We ran DFT-LDA on C₆H₁₈Cl₄P₂Si (P2₁/c, #14) (pressurized to 2 GPa) and found that its calculated Eg (direct) is 4.225 eV.
We ran WC on ordered Hf₀.₅Zr₀.₅O₂ (I4₁/a, #88) ((001) plane strained biaxially by -1%) and found that its calculated Eg (direct) is 4.279 eV.
We ran mTASK on C₈H₁₈N₂O₄ (C2/m, #12) (pressurized to 2 GPa) and found that its calculated Eg (direct) is 6.669 eV.
When Bi₃SbSe₃ (P2₁/m, #11) is calculated with HSE, the calculated Eg (direct) is 0.835 eV.
We ran GGA-PBEsol on Rb2SiH6 (Fm-3m) (-1% biaxial strain in the (111) plane) and found that its calculated Eg (direct) is 2.462 eV.
We ran LAK on FrRb2TaTe4 (I-42m) and found that its calculated Eg (direct) is 1.690 eV.
As measured, SnS0.75Se0.25 (alloy, orthorhombic, Pnma) has a smallest direct gap of 1.2 eV (film, UV-Vis transmission). When ordered SnS₀.₇₅Se₀.₂₅ (Amm2, #38) (pressurized to 3 GPa) is calculated with vdW-DF3-opt2 (remark: doubtful: the gap is so narrow that the bands may be crossed or inverted), the calculated Eg (direct) is 0.513 eV.
We ran HSE on SrLa₂Te₂F₄ (I4/mmm, #139) (+2% strain along [001], no Poisson relaxation) and found that its calculated Eg (direct) is 1.421 eV.
When PbAg₂GeO₄ (I222, #23) is calculated with LDA+U, the calculated Eg (direct) is 1.156 eV.
We ran GGA-PBEsol on BaAl₂Hf₂O₈ (P3̄, #147) (lattice fixed to that of BaAl₂Ti₂O₈) and found that its calculated Eg (direct) is 4.458 eV.
We ran HSE12s on Pb₃SnSe₄ (I4/mmm, #139) (remark: doubtful: the gap is so narrow that the bands may be crossed or inverted) and found that its calculated Eg (direct) is 0.143 eV.
We ran M05 on Ge₃Cl₈ (F4̄3c, #219) (pressurized to 2 GPa) and found that its calculated Eg (direct) is 5.635 eV.
Experimentally, CdS (wurtzite, P63mc) has a band gap of 2.41 eV (300 K). When CdS (P3m1) is calculated with GW (G0W0@r²SCAN), the calculated Eg (direct) is 2.014 eV.
When Ge2SeTe (Pmn21) is calculated with DFT-LDA, the calculated Eg (direct) is 0.521 eV.
In experiments on unstrained Sc2Se3 (Fddd), the band gap is 2.13 eV. We ran BEEF-vdW on Sc2Se3 (Fddd) (-1.5% uniaxial strain along [001]) and found that its calculated Eg (direct) is 0.682 eV.
We ran SCAN0 on MgPb₃TeS₂Se (P1, #1) and found that its calculated Eg (direct) is 2.471 eV.
When Ag5Se2Cl (C2/m) (+1.6% biaxial strain in the (001) plane) is calculated with HSE, the calculated Eg (direct) is 2.223 eV, the harmonic mean of the directional hole effective masses is 0.672 m₀, the strain energy per atom is 2.225 meV per atom and the mean in-plane stress σ∥ (positive = tensile) is 1.047 GPa.
We ran B3LYP on Na3Cu3As2Se2S6 (P1) and found that its calculated Eg (direct) is 2.157 eV.
When In₂GaSe₂S (P3m1, #156) is calculated with TASK, the calculated Eg (direct) is 1.651 eV.
When Cd2Zn4S2TeSe3 (Cm) (-2% uniaxial strain along [001]) is calculated with DFT-LDA, the calculated Eg (direct) is 0.767 eV.
When C5H5N3O (P-1) (at 4 GPa) is calculated with HSE06+D3(BJ), the calculated Eg (direct) is 3.587 eV.
When Mg3HgSe2Te2 (Amm2) is calculated with r²SCAN, the calculated Eg (direct) is 1.238 eV.
When chromium(IV) oxide (R3m, #160) is calculated with rev-vdW-DF2 (remark: doubtful: the gap is so narrow that the bands may be crossed or inverted), the calculated Eg (direct) is 1.328 eV.
We ran optB88-vdW on Ta2MoO8 (Cmm2) (at 5 GPa) and found that its calculated Eg (direct) is 1.501 eV.